Relaxed structures from a DFT study of Ir on Si's site in SiO2 (P3221)

They can include metastable forms and reference structures, such as a clean host or a free molecule. Learned potentials proposed many of the starting structures, and made any amorphous part.

A periodic cell (IrO48Si23, charge +2, net moment 1 μB), relaxed in DD-RSH-CAM with forces of up to 0.39 eV/Å left:
72
Lattice="-4.9196 -8.521 0 -9.8392 0 0 0 0 -10.8317" pbc="T T T"
Si -6.071 -1.973 -10.825
O -9.602 -1.891 -10.264
O -7.087 -6.037 -10.214
O -12.075 -6.026 -10.149
O -4.668 -1.719 -10.132
O -9.539 -6.661 -9.768
O -4.642 -6.765 -9.664
O -2.217 -2.494 -9.73
O -7.096 -2.38 -9.636
Si -6.096 -6.5 -9.055
Si -10.925 -6.329 -9.138
Si -8.586 -2.287 -9.147
Si -3.621 -2.213 -9.037
O -11.309 -7.856 -8.45
O -4.13 -3.561 -8.354
O -6.575 -7.832 -8.332
O -9.011 -3.487 -8.23
O -8.655 -0.875 -8.169
O -6.007 -5.332 -7.968
O -10.858 -5.323 -7.931
O -3.504 -1.089 -7.915
Si -5.043 -4.282 -7.284
Ir -12.369 -8.516 -7.224
Si -7.495 -8.518 -7.223
Si -9.957 -4.232 -7.165
O -8.426 -7.421 -6.541
O -10.915 -3.174 -6.488
O -5.941 -3.193 -6.511
O -13.569 -7.648 -6.266
O -4.098 -5.037 -6.226
O -9.045 -4.949 -6.091
O -1.67 -0.685 -6.104
O -6.371 -0.655 -6.009
Si -8.539 -6.3 -5.414
Si -1.175 -2.017 -5.391
Si -3.665 -6.227 -5.3
Si -5.997 -2.18 -5.31
O -12.014 -6.124 -4.813
O -9.563 -1.745 -4.779
O -7.133 -6.028 -4.721
O -4.607 -1.856 -4.684
O -9.588 -6.795 -4.321
O -7.15 -2.464 -4.298
O -4.677 -6.616 -4.178
O -2.162 -2.495 -4.234
Si -10.987 -6.531 -3.625
Si -8.58 -2.211 -3.61
Si -6.143 -6.448 -3.548
Si -3.569 -2.276 -3.532
O -9.081 -3.562 -2.959
O -11.524 -7.856 -2.938
O -6.575 -7.833 -2.912
O -4.12 -3.612 -2.87
O -10.891 -5.371 -2.551
O -8.441 -1.086 -2.501
O -3.501 -1.108 -2.466
O -6.056 -5.304 -2.448
Si -9.992 -4.257 -1.856
Si -12.441 -8.51 -1.807
Si -7.498 -8.515 -1.807
Si -5.082 -4.248 -1.76
O -8.431 -7.403 -1.158
O -10.968 -3.198 -1.173
O -13.358 -7.41 -1.115
O -5.981 -3.128 -1.073
O -9.04 -4.899 -0.741
O -1.666 -0.676 -0.693
O -6.608 -0.645 -0.675
O -4.181 -4.942 -0.648
Si -8.496 -6.241 -0.085
Si -1.226 -2.062 -0.066
Si -3.665 -6.289 -0.002

A periodic cell (IrO48Si23, charge +1), relaxed in DD-RSH-CAM with forces of up to 0.12 eV/Å left:
72
Lattice="-4.9196 -8.521 0 -9.8392 0 0 0 0 -10.8317" pbc="T T T"
Si -3.658 -6.266 -10.825
Si -6.087 -1.957 -10.809
O -7.107 -6.068 -10.193
O -12.065 -5.917 -10.199
O -9.582 -1.838 -10.181
O -4.659 -1.724 -10.153
O -9.577 -6.701 -9.788
O -4.64 -6.757 -9.667
O -2.212 -2.494 -9.726
O -7.097 -2.362 -9.629
Si -10.978 -6.385 -9.154
Si -6.089 -6.508 -9.043
Si -8.557 -2.201 -9.031
Si -3.622 -2.215 -9.048
O -11.547 -7.855 -8.642
O -4.141 -3.555 -8.36
O -6.571 -7.837 -8.316
O -9.007 -3.537 -8.29
O -5.996 -5.337 -7.96
O -10.846 -5.384 -7.931
O -3.504 -1.089 -7.928
O -8.62 -0.977 -7.947
Si -5.061 -4.258 -7.278
Si -9.936 -4.264 -7.216
Si -2.567 -0.016 -7.217
Ir -12.305 -8.393 -7.112
O -8.418 -7.447 -6.524
O -10.884 -3.206 -6.51
O -5.978 -3.174 -6.534
O -13.702 -7.526 -6.386
O -4.126 -4.951 -6.174
O -9.022 -4.964 -6.122
O -1.69 -0.729 -6.094
O -6.309 -0.644 -5.952
Si -8.538 -6.306 -5.421
Si -3.71 -6.23 -5.352
Si -10.994 -2.058 -5.407
Si -5.999 -2.153 -5.329
O -12.038 -6.169 -4.873
O -9.561 -1.762 -4.766
O -7.14 -6.042 -4.713
O -4.586 -1.926 -4.693
O -9.602 -6.77 -4.329
O -2.139 -2.56 -4.25
O -7.129 -2.473 -4.286
O -4.673 -6.573 -4.16
Si -11.016 -6.505 -3.661
Si -8.557 -2.209 -3.61
Si -6.139 -6.434 -3.54
Si -3.544 -2.317 -3.547
O -11.525 -7.814 -2.928
O -6.549 -7.822 -2.893
O -9.052 -3.554 -2.942
O -4.103 -3.626 -2.84
O -10.92 -5.313 -2.614
O -8.428 -1.066 -2.513
O -3.446 -1.131 -2.5
O -6.086 -5.28 -2.447
Si -9.982 -4.262 -1.862
Si -12.435 -8.49 -1.805
Si -5.106 -4.233 -1.752
Si -2.546 -0.02 -1.805
O -8.417 -7.457 -1.142
O -13.351 -7.395 -1.104
O -10.907 -3.195 -1.131
O -5.999 -3.106 -1.075
O -9.041 -4.97 -0.786
O -1.63 -0.692 -0.692
O -6.589 -0.632 -0.694
O -4.229 -4.939 -0.636
Si -8.512 -6.288 -0.074
Si -11.01 -2.057 -0.02

A periodic cell (IrO48Si23, net moment 3 μB), relaxed in DD-RSH-CAM with forces of up to 0.29 eV/Å left:
72
Lattice="-4.9196 -8.521 0 -9.8392 0 0 0 0 -10.8317" pbc="T T T"
Si -13.452 -6.317 -10.785
Si -6.11 -2.003 -10.77
O -9.604 -2.014 -10.384
O -7.076 -6 -10.238
O -12.023 -6.125 -10.11
O -4.694 -1.754 -10.097
O -9.485 -6.681 -9.78
O -2.243 -2.529 -9.783
O -4.655 -6.679 -9.639
O -7.161 -2.399 -9.632
Si -10.89 -6.56 -9.076
Si -8.652 -2.142 -9.131
Si -6.106 -6.424 -9.041
Si -3.618 -2.233 -9.029
O -11.166 -8.049 -8.513
O -8.756 -0.697 -8.412
O -6.575 -7.759 -8.312
O -4.08 -3.571 -8.298
O -9.094 -3.367 -8.209
O -10.788 -5.418 -7.958
O -6.062 -5.225 -7.986
O -3.437 -1.079 -7.954
Si -7.456 -8.52 -7.222
Si -9.967 -4.265 -7.212
Si -5.049 -4.254 -7.231
Ir -7.5 -0.002 -7.222
O -8.357 -7.438 -6.49
O -10.98 -3.291 -6.461
O -5.87 -3.1 -6.485
O -4.181 -5.154 -6.231
O -9.002 -4.949 -6.141
O -1.657 -0.76 -6.13
O -13.679 -7.822 -6.038
O -6.251 -0.472 -5.926
Si -8.538 -6.287 -5.412
Si -11.025 -2.094 -5.403
Si -5.971 -1.961 -5.364
Si -3.735 -6.381 -5.314
O -12.083 -6.126 -4.814
O -9.575 -1.841 -4.803
O -7.163 -5.994 -4.657
O -4.567 -1.84 -4.66
O -9.615 -6.767 -4.346
O -7.104 -2.398 -4.33
O -2.156 -2.521 -4.208
O -4.684 -6.514 -4.06
Si -11.032 -6.519 -3.674
Si -8.534 -2.203 -3.656
Si -6.158 -6.417 -3.497
Si -3.573 -2.294 -3.519
O -11.518 -7.811 -2.889
O -6.58 -7.835 -2.913
O -9.012 -3.542 -2.945
O -4.14 -3.613 -2.834
O -10.884 -5.332 -2.627
O -8.454 -1.05 -2.56
O -3.485 -1.129 -2.442
O -6.098 -5.314 -2.349
Si -9.987 -4.245 -1.9
Si -7.525 0.001 -1.805
Si -2.572 -0.001 -1.804
Si -5.064 -4.276 -1.712
O -11.02 -3.206 -1.263
O -8.407 -7.394 -1.168
O -13.371 -7.468 -1.052
O -5.96 -3.185 -0.989
O -9.066 -4.912 -0.778
O -4.092 -4.978 -0.664
O -6.601 -0.71 -0.72
O -1.662 -0.687 -0.694
Si -8.494 -6.228 -0.092
Si -1.239 -2.106 -0.113

A periodic cell (IrO48Si23, charge -1, net moment 2 μB), relaxed in DD-RSH-CAM with forces of up to 0.16 eV/Å left:
72
Lattice="-4.9196 -8.521 0 -9.8392 0 0 0 0 -10.8317" pbc="T T T"
Si -13.439 -6.315 -10.773
Si -6.127 -1.998 -10.745
O -9.584 -2.095 -10.418
O -7.063 -5.978 -10.229
O -12.004 -6.099 -10.134
O -4.693 -1.747 -10.108
O -9.476 -6.655 -9.781
O -2.248 -2.531 -9.802
O -4.648 -6.659 -9.629
O -7.174 -2.395 -9.616
Si -10.898 -6.609 -9.079
Si -8.678 -2.153 -9.108
Si -6.094 -6.403 -9.025
Si -3.618 -2.222 -9.039
O -11.174 -8.08 -8.592
O -8.894 -0.781 -8.371
O -6.585 -7.734 -8.312
O -9.092 -3.456 -8.261
O -4.085 -3.55 -8.297
O -10.802 -5.461 -7.952
O -6.047 -5.206 -7.97
O -3.417 -1.067 -7.973
Si -9.968 -4.305 -7.236
Si -5.049 -4.216 -7.208
Ir -7.536 -0.005 -7.221
Si -2.518 0.001 -7.221
O -8.336 -7.452 -6.469
O -10.966 -3.311 -6.479
O -5.882 -3.061 -6.49
O -4.177 -5.069 -6.183
O -13.812 -7.742 -6.074
O -9.007 -4.971 -6.143
O -1.667 -0.786 -6.128
O -6.252 -0.443 -5.85
Si -8.536 -6.298 -5.403
Si -11.013 -2.119 -5.42
Si -5.976 -1.914 -5.362
Si -3.759 -6.37 -5.335
O -12.093 -6.129 -4.83
O -9.566 -1.865 -4.815
O -4.555 -1.869 -4.66
O -7.167 -5.989 -4.64
O -9.612 -6.773 -4.333
O -7.083 -2.422 -4.308
O -2.141 -2.546 -4.216
O -4.664 -6.429 -4.025
Si -11.046 -6.521 -3.698
Si -8.518 -2.205 -3.669
Si -6.142 -6.39 -3.489
Si -3.557 -2.3 -3.525
O -11.52 -7.789 -2.867
O -6.543 -7.816 -2.904
O -9.004 -3.532 -2.937
O -4.134 -3.592 -2.799
O -10.888 -5.319 -2.664
O -8.46 -1.034 -2.585
O -3.443 -1.117 -2.464
O -6.116 -5.293 -2.332
Si -9.989 -4.251 -1.916
Si -12.453 -8.519 -1.806
Si -2.534 0.001 -1.805
Si -5.068 -4.268 -1.695
O -11.037 -3.224 -1.281
O -8.367 -7.404 -1.148
O -13.379 -7.481 -1.03
O -5.965 -3.195 -0.952
O -9.061 -4.932 -0.81
O -4.089 -4.986 -0.668
O -6.606 -0.729 -0.741
O -1.625 -0.702 -0.704
Si -8.481 -6.223 -0.085
Si -11.063 -2.13 -0.121

A periodic cell (IrO48Si23, charge -2, net moment 1 μB), relaxed in DD-RSH-CAM with forces of up to 0.18 eV/Å left:
72
Lattice="-4.9196 -8.521 0 -9.8392 0 0 0 0 -10.8317" pbc="T T T"
Si -13.434 -6.332 -10.738
Si -6.135 -2.009 -10.732
O -9.575 -2.23 -10.464
O -7.101 -5.947 -10.218
O -12.01 -6.138 -10.08
O -4.694 -1.751 -10.111
O -9.496 -6.687 -9.797
O -2.256 -2.542 -9.823
O -4.689 -6.588 -9.626
O -7.19 -2.393 -9.619
Si -8.699 -2.071 -9.122
Si -10.898 -6.675 -9.028
Si -6.126 -6.356 -9.011
Si -3.617 -2.222 -9.044
O -11.124 -8.139 -8.554
O -8.957 -0.625 -8.613
O -6.606 -7.689 -8.298
O -4.079 -3.545 -8.292
O -9.101 -3.35 -8.204
O -10.744 -5.458 -7.967
O -6.091 -5.148 -7.968
O -3.393 -1.059 -7.995
Si -7.432 -8.516 -7.219
Si -9.95 -4.287 -7.239
Si -5.053 -4.199 -7.195
Ir -7.575 -0.109 -7.211
O -10.988 -3.351 -6.453
O -5.834 -3.021 -6.466
O -8.319 -7.457 -6.445
O -4.195 -5.122 -6.221
O -8.981 -4.962 -6.15
O -1.675 -0.813 -6.138
O -13.866 -7.824 -6.026
O -6.173 -0.333 -5.777
Si -3.77 -6.435 -5.373
Si -8.533 -6.292 -5.398
Si -11.022 -2.139 -5.418
Si -5.968 -1.821 -5.372
O -12.111 -6.141 -4.855
O -9.58 -1.891 -4.812
O -7.168 -5.986 -4.621
O -4.55 -1.872 -4.635
O -9.605 -6.753 -4.324
O -7.076 -2.387 -4.321
O -2.141 -2.552 -4.202
O -4.656 -6.401 -4.03
Si -11.063 -6.525 -3.734
Si -8.508 -2.19 -3.682
Si -6.125 -6.39 -3.487
Si -3.557 -2.303 -3.512
O -6.519 -7.823 -2.903
O -8.984 -3.512 -2.92
O -11.525 -7.756 -2.838
O -4.13 -3.59 -2.778
O -10.901 -5.292 -2.729
O -8.47 -1.009 -2.603
O -3.419 -1.125 -2.445
O -6.102 -5.309 -2.312
Si -10.005 -4.25 -1.946
Si -12.456 -8.519 -1.801
Si -2.502 -0.008 -1.797
Si -5.048 -4.285 -1.676
O -11.075 -3.236 -1.322
O -8.334 -7.414 -1.143
O -13.383 -7.511 -0.987
O -5.949 -3.229 -0.915
O -9.104 -4.967 -0.841
O -6.594 -0.763 -0.775
O -4.042 -5.01 -0.682
O -1.588 -0.716 -0.702
Si -8.506 -6.233 -0.086
Si -11.055 -2.164 -0.138

A periodic cell (IrO48Si23, charge -4, net moment 1 μB), relaxed in DD-RSH-CAM with forces of up to 0.24 eV/Å left:
72
Lattice="-4.9196 -8.521 0 -9.8392 0 0 0 0 -10.8317" pbc="T T T"
Si -8.554 -6.416 -10.771
Si -5.973 -2.032 -10.729
O -9.512 -2.047 -10.271
O -11.972 -5.954 -10.106
O -7.204 -5.994 -10.05
O -4.605 -1.692 -9.982
O -4.703 -6.463 -9.939
O -7.094 -2.554 -9.763
O -2.203 -2.639 -9.832
O -9.636 -6.893 -9.729
Si -11.058 -6.678 -8.963
Si -6.008 -6.348 -9.028
Si -8.485 -2.169 -8.95
Si -3.453 -2.149 -8.962
O -11.684 -8.012 -8.522
O -6.277 -7.736 -8.384
O -9.003 -3.632 -8.37
O -3.971 -3.429 -8.172
O -5.854 -5.153 -7.984
O -3.032 -0.985 -8.014
O -10.758 -5.514 -7.88
Ir -8.478 -0.331 -7.682
Si -9.898 -4.316 -7.247
Si -5.02 -4.072 -7.152
Si -2.002 -0.07 -7.101
O -0.5 -0.863 -6.853
O -13.656 -6.976 -6.813
O -7.849 -7.255 -6.639
O -6.021 -2.977 -6.614
O -10.844 -3.281 -6.509
O -8.927 -4.964 -6.138
O -4.241 -4.67 -5.893
O -6.838 -0.564 -5.859
Si -10.946 -1.94 -5.552
O -2.285 -0.793 -5.614
Si -8.425 -6.338 -5.509
Si -3.731 -6.167 -5.522
Si -6.174 -1.874 -5.427
O -12.141 -6.086 -4.783
O -4.688 -1.795 -4.778
O -9.645 -6.926 -4.64
O -9.612 -1.825 -4.616
O -7.267 -5.993 -4.455
O -2.089 -2.717 -4.357
O -4.724 -6.66 -4.332
O -7.082 -2.61 -4.275
Si -10.983 -6.597 -3.843
Si -3.493 -2.22 -3.823
Si -8.48 -2.258 -3.619
Si -6.056 -6.422 -3.53
O -4.07 -3.473 -2.986
O -11.39 -7.85 -2.938
O -6.396 -7.765 -2.751
O -10.69 -5.432 -2.779
O -8.89 -3.577 -2.808
O -3.333 -1.048 -2.702
O -8.308 -1.097 -2.515
O -5.859 -5.281 -2.434
Si -9.894 -4.388 -1.897
Si -4.846 -4.203 -1.842
Si -2.452 -0.081 -1.821
Si -7.353 -0.04 -1.821
O -10.901 -3.384 -1.185
O -13.156 -7.482 -1.052
O -8.291 -7.593 -0.998
O -3.77 -4.948 -0.94
O -5.68 -3.201 -0.949
O -9.068 -5.163 -0.778
O -1.563 -0.889 -0.783
O -6.402 -0.756 -0.764
Si -13.308 -6.235 -0.057
Si -10.932 -2.238 -0.067

A periodic cell (IrO48Si23, charge -5), relaxed in DD-RSH-CAM with forces of up to 0.35 eV/Å left:
72
Lattice="-4.9196 -8.521 0 -9.8392 0 0 0 0 -10.8317" pbc="T T T"
Si -6.219 -2.039 -10.826
Si -8.632 -6.255 -10.701
Si -13.228 -6.363 -10.58
O -7.095 -0.533 -10.542
O -9.668 -2.368 -10.269
O -11.821 -5.505 -10.242
O -4.824 -1.664 -10.027
O -7.338 -5.818 -9.903
O -4.842 -6.182 -9.801
O -2.387 -2.534 -9.813
O -7.205 -2.806 -9.743
O -9.677 -6.761 -9.643
Si -11.197 -6.434 -9.056
Si -8.597 -2.454 -9.051
Si -3.715 -2.129 -9.027
Si -6.12 -6.177 -8.931
Ir -12.627 -8.027 -8.783
O -6.478 -7.594 -8.252
O -8.987 -3.796 -8.226
O -4.141 -3.366 -8.13
O -8.764 -1.227 -8.138
O -3.325 -0.934 -8.04
O -10.901 -5.431 -7.775
O -6.035 -5.11 -7.745
Si -7.342 -8.44 -7.23
Si -9.949 -4.369 -7.12
O -13.443 -7.126 -7.046
Si -5.065 -4.062 -7.024
O -8.286 -7.462 -6.41
O -10.795 -3.214 -6.401
O -5.967 -2.982 -6.312
O -1.549 -0.717 -6.165
O -9.085 -5.05 -5.955
O -4.122 -4.817 -5.984
Si -13.511 -6.378 -5.706
O -6.601 -0.413 -5.689
Si -10.942 -2.018 -5.361
Si -8.614 -6.402 -5.274
Si -6.16 -1.779 -5.213
O -12.22 -6.276 -4.733
O -4.841 -6.852 -4.647
O -9.614 -1.748 -4.555
O -7.293 -6.088 -4.452
O -4.679 -1.737 -4.543
O -9.72 -6.959 -4.297
O -2.231 -2.401 -4.301
O -7.161 -2.465 -4.122
Si -11.155 -6.673 -3.617
Si -5.98 -6.47 -3.617
Si -3.594 -2.131 -3.493
Si -8.535 -2.13 -3.414
O -10.886 -5.31 -2.791
O -9.039 -3.515 -2.771
O -6.348 -7.754 -2.732
O -3.999 -3.398 -2.668
O -11.494 -7.79 -2.58
O -5.69 -5.272 -2.631
O -3.325 -0.922 -2.485
O -8.549 -0.997 -2.312
Si -10.079 -4.317 -1.875
Si -7.306 -8.461 -1.681
Si -4.819 -4.323 -1.635
O -6.279 -1.437 -1.516
Si -7.385 -0.182 -1.406
O -11.122 -3.265 -1.274
O -13.279 -7.472 -0.936
O -8.2 -7.406 -0.904
O -3.767 -5.138 -0.853
O -9.215 -5.072 -0.765
O -5.735 -3.542 -0.634
O -1.532 -0.77 -0.627
Si -11.095 -2.241 -0.056

A periodic cell (IrO48Si23, charge +1, net moment 2 μB), relaxed in DD-RSH-CAM with forces of up to 0.15 eV/Å left:
72
Lattice="-4.9196 -8.521 0 -9.8392 0 0 0 0 -10.8317" pbc="T T T"
Si -3.661 -6.304 -10.805
Si -6.082 -1.991 -10.822
O -9.6 -2.006 -10.402
O -7.15 -5.996 -10.181
O -12.089 -6.094 -10.085
O -4.687 -1.73 -10.112
O -9.57 -6.726 -9.772
O -2.231 -2.506 -9.766
O -4.704 -6.711 -9.677
O -7.13 -2.429 -9.682
Si -8.625 -2.218 -9.193
Si -10.946 -6.46 -9.068
Si -6.132 -6.434 -9.033
Si -3.616 -2.216 -9.037
O -11.266 -7.952 -8.393
O -8.691 -0.763 -8.423
O -6.577 -7.769 -8.295
O -4.108 -3.552 -8.324
O -9.061 -3.407 -8.24
O -6.043 -5.247 -7.963
O -10.827 -5.359 -7.938
O -3.454 -1.081 -7.934
Si -7.466 -8.519 -7.208
Si -9.949 -4.239 -7.198
Si -5.06 -4.227 -7.248
Ir -7.493 -0.103 -7.203
O -8.397 -7.452 -6.489
O -10.927 -3.232 -6.458
O -5.909 -3.083 -6.504
O -13.589 -7.685 -6.245
O -4.154 -5.044 -6.204
O -8.999 -4.951 -6.144
O -1.628 -0.718 -6.119
O -6.334 -0.531 -5.849
Si -8.537 -6.29 -5.414
Si -10.976 -2.045 -5.391
Si -3.689 -6.281 -5.34
Si -5.968 -2.041 -5.298
O -12.052 -6.106 -4.816
O -9.505 -1.794 -4.812
O -7.146 -6.003 -4.693
O -4.543 -1.864 -4.669
O -9.604 -6.756 -4.329
O -7.082 -2.471 -4.257
O -4.687 -6.633 -4.182
O -2.101 -2.473 -4.196
Si -11.019 -6.525 -3.654
Si -8.53 -2.228 -3.618
Si -6.136 -6.442 -3.545
Si -3.528 -2.282 -3.518
O -11.533 -7.842 -2.931
O -6.585 -7.826 -2.913
O -9.067 -3.561 -2.944
O -4.063 -3.627 -2.859
O -10.911 -5.367 -2.577
O -8.443 -1.083 -2.518
O -6.02 -5.311 -2.432
O -3.49 -1.116 -2.442
Si -10.025 -4.253 -1.874
Si -12.445 -8.514 -1.807
Si -7.5 -8.504 -1.8
Si -5.035 -4.255 -1.758
O -11.053 -3.199 -1.256
O -8.424 -7.383 -1.159
O -13.365 -7.431 -1.088
O -5.937 -3.133 -1.084
O -9.116 -4.907 -0.729
O -6.601 -0.665 -0.694
O -1.666 -0.666 -0.689
O -4.131 -4.948 -0.648
Si -8.547 -6.239 -0.066
Si -1.25 -2.088 -0.117

A periodic cell (IrO48Si23, charge -3, net moment 2 μB), relaxed in DD-RSH-CAM with forces of up to 0.22 eV/Å left:
72
Lattice="-4.9196 -8.521 0 -9.8392 0 0 0 0 -10.8317" pbc="T T T"
Si -3.674 -6.23 -10.811
Si -10.935 -2.04 -10.778
Si -8.701 -6.323 -10.706
Si -6.147 -1.86 -10.514
O -4.514 -2.022 -10.268
O -12.145 -5.947 -10.072
O -9.55 -1.773 -10.083
O -7.288 -6.038 -10.025
O -7.283 -2.87 -9.878
O -4.796 -6.692 -9.774
O -2.118 -2.533 -9.664
O -9.771 -6.67 -9.6
O -6.247 -0.802 -9.214
Si -6.144 -6.421 -8.989
Si -8.549 -2.476 -8.986
Si -3.569 -2.272 -9.044
Si -11.23 -6.566 -8.842
O -9.237 -3.882 -8.567
O -6.548 -7.773 -8.258
O -4.028 -3.561 -8.229
O -3.432 -1.07 -7.991
Ir -12.2 -8.384 -7.937
O -5.971 -5.254 -7.925
O -11.099 -5.36 -7.766
O -8.426 -1.654 -7.679
Si -10.031 -4.317 -7.27
Si -5.032 -4.198 -7.169
Si -2.562 -0.001 -7.216
O -13.458 -7.406 -6.676
O -8.399 -7.444 -6.496
O -10.83 -3.151 -6.531
O -5.929 -3.09 -6.5
O -9.045 -4.964 -6.177
O -1.678 -0.697 -6.093
O -6.323 -0.473 -6.107
O -4.196 -4.932 -6.041
Si -3.698 -6.375 -5.527
Si -6.058 -1.85 -5.474
Si -8.581 -6.284 -5.427
Si -10.982 -2.034 -5.422
O -12.156 -6.074 -4.753
O -7.206 -6.019 -4.67
O -9.628 -1.764 -4.66
O -4.644 -1.795 -4.684
O -4.753 -6.763 -4.343
O -9.653 -6.706 -4.334
O -2.199 -2.51 -4.321
O -7.122 -2.353 -4.349
Si -11.074 -6.437 -3.668
Si -6.091 -6.382 -3.578
Si -8.501 -2.153 -3.612
Si -3.588 -2.2 -3.594
O -8.936 -3.507 -2.866
O -11.491 -7.72 -2.84
O -4.032 -3.484 -2.789
O -6.581 -7.636 -2.715
O -10.893 -5.202 -2.661
O -5.937 -5.16 -2.576
O -3.385 -1 -2.559
O -8.445 -0.973 -2.546
Si -12.412 -8.473 -1.772
Si -9.927 -4.232 -1.845
Si -7.48 -8.479 -1.701
Si -5.081 -4.083 -1.728
O -13.351 -7.382 -1.075
O -10.814 -3.144 -1.099
O -5.975 -3.011 -1.05
O -8.485 -7.54 -0.901
O -9.112 -5.072 -0.774
O -6.582 -0.695 -0.759
O -4.183 -4.91 -0.688
O -1.621 -0.702 -0.65
